We ran r2SCAN+rVV10 on ordered Cd₀.₅Zn₀.₅Sb₂(100) surface (F222) and found that its γ_surf is 0.49 J m-2. We ran DFT (PBEsol) on TiVB₂ (Amm2) and found that its theoretical density is 5.22 g cm⁻³, its formation energy with respect to competing phases is 14 meV atom⁻¹ and its electronic density of states at the Fermi level N(EF) is 0.48 per eV per atom. When LiSc₃S₄ (R3̄m) is calculated with r2SCAN+rVV10, the magnetic moment per atom is 0.00 μB per atom. When Sb6Te13 (P-3m1) is calculated with r2SCAN+rVV10, the magnetic moment per atom is 0.00 μB per atom. When Li₂NiGa₃ (P3̄m1) is calculated with DFT (r2SCAN), the magnetic moment per atom is 0.00 μB per atom. When Co₂Ni (Cmcm) is calculated with DFT (r2SCAN), the highest magnetic moment on any atom is 1.94 μ_B, the Js is 1.58 T, the unsigned degree of spin polarisation at EF is 61 % and the ferromagnetic stabilization energy relative to the lowest competing magnetic order is 148 meV per magnetic atom. We ran r2SCAN+U on CuRuO₂ (P2₁/m) and found that its volume is 11.4 Å³/atom. When K₄PbGe₃ (I4̄) is calculated with DFT (r2SCAN), the volume is 33.5 Å³/atom. When Cs4Te3S3 (P21) is calculated with r2SCAN+rVV10, the theoretical density is 4.43 g cm⁻³, the formation energy with respect to competing phases is 11 meV atom⁻¹ and the energy of cohesion is 2.99 eV per atom. We ran DFT (r2SCAN) on RhPt (R-3m) and found that its bulk modulus B0 is 278 GPa. We ran r2SCANh on CsLu₂TaO₆ (C2/m) and found that its volume is 20.0 Å³/atom. When ErScZr2Ru4 (P4mm) is calculated with r2SCAN, with independent particles, the extinction coefficient k of the film at 365 nm is 2.54 and the index of refraction of the film at 365 nm is 3.73. When SiAsPS₆ (Cc) is calculated with r2SCAN+rVV10, the bulk modulus B0 is 23 GPa. We ran DFT (r2SCAN) on GaSiPN₄(112̄0) surface (R3̄) and found that its γ_surf is 2.05 J m-2. When TiVO₄ (I4₁md) is calculated with r2SCAN+U, the bulk modulus B0 is 256 GPa. When ordered Ga₀.₇₅Al₀.₂₅P (P4̄3m) is calculated with hybrid DFT (HSE06), the κL along the highest-κL direction (BTE, HSE06, 300 K) is 62.15 W/m-K. When In2TaNbO6 (R3) is calculated with hybrid DFT (HSE06), the E_f is -2.23 eV per atom. We ran DFT (r2SCAN) on K₂₀NaGe₅O₄ (F4̄3m) and found that its E_f is -0.49 eV per atom. We ran phonons at Γ and the response to a field (r2SCAN+rVV10) on ordered Mg₀.₂₅Hg₀.₂₅Cd₀.₅S (I4̄2m) and found that its static permittivity entered in the AMSET transport calculation is 10.0 and its ħω_po is 28 meV. We ran DFT (r2SCAN) on Bi₈Ni₈O₂₃ (Pmn2₁) and found that its calculated Eg (direct) is 0.87 eV. When ordered Hg₀.₂₅Cd₀.₅Zn₀.₂₅Se (Pmn2₁) is calculated with r2SCAN+rVV10, the bulk modulus B0 is 57 GPa. When Te₈S (C2) (temperature: 300, bands: hse06, carriers: electrons, doping: 19) is calculated with strained cells' stresses (r2SCAN+rVV10), the longitudinal elastic constant supplied to AMSET is 43 GPa. When hafnium oxide (Pmn2₁) (temperature: 300, grain: 20) is calculated with DFT (r2SCAN), the r2SCAN-BTE phonon thermal conductivity at 300 K, maximised over all directions is 14.68 W/m-K, the lattice contribution to the thermal conductivity at 300 K (directional average, single isotope per element, r2SCAN + BTE) is 13.18 W/m-K, the four-phonon scattering fraction for heat-carrying modes at 300 K from the Boltzmann transport equation with r2SCAN is 4.0 %, the mean free path above which phonons carry half of the heat at 300 K (Boltzmann transport, r²SCAN) is 51.0 nm, the κph,a (300 K, r2SCAN BTE) is 14.68 W/m-K and the κL along b at 300 K (r2SCAN, phonon BTE) is 10.29 W/m-K. In the lab, HfO2 (phase not stated) shows a thermal conductivity of 1.14 W/(m K) (298 to 698 K). When NdNiGe₂ (Cmcm) is calculated with DFT (r2SCAN), the transport spin polarization (negative if minority spins dominate) is 0.00 %, the lowest plasma frequency ωp along any direction is 3.43 eV, the ħω_p (largest principal component) is 4.81 eV, the ρ × λ is 15.8 10⁻¹⁶ Ω m², the resistivity–mean free path product along the most favorable axis is 13.5 10⁻¹⁶ Ω m² and the resistivity × electron MFP, worst axis is 22.7 10⁻¹⁶ Ω m². We ran r2SCAN+U on LiCu₃Ti₂O₆ (P6₃/mcm) and found that its optical permittivity ε_opt is 6.27, its lowest Γ-point optical vibrational wavenumber is -23 cm^-1 and its highest Γ-point phonon frequency including LO–TO splitting is 772 cm^-1. When Ra₂Pd₂Au (Cmcm) is calculated with DFT (r2SCAN), the bulk modulus B0 is 40 GPa. We ran strained cells' levels (r2SCAN, without spin-orbit coupling) on SbAsTe3 (R3m) (temperature: 600, bands: hse06, carriers: holes, doping: 19) and found that its valence-band deformation potential is 3.8 eV. When Sc₃ZnB₅ (Cmcm) is calculated with DFT (r2SCAN), the theoretical density is 4.22 g cm⁻³, the formation energy with respect to competing phases is 52 meV atom⁻¹, the energy of cohesion is 5.71 eV per atom and the electronic density of states at the Fermi level N(EF) is 0.28 per eV per atom. We ran DFT (r2SCAN) on CoAl₅Te₃O₁₈ (P321) and found that its volume is 9.5 Å³/atom. We ran r2SCAN+rVV10 with independent particles and HSE06's gap, at long wavelengths on CsGa₂SbTe₂ (P4̄m2) and found that its static birefringence Δn (IPA) is 0.081 and its static refractive index in the independent-particle approximation is 2.89. We ran hybrid DFT (HSE06) on InGa3N4 (Pmn21) and found that its calculated electronic band gap is 2.38 eV. In the lab, InGa3N4 (alloy, P63mc) shows a band gap of 2.55 eV (film, 105 nm, 295 K, optical transmission). We ran r2SCAN+rVV10 on Dy₃NiAl₃Ge₂ (P6̄2m) and found that its volume is 18.9 Å³/atom.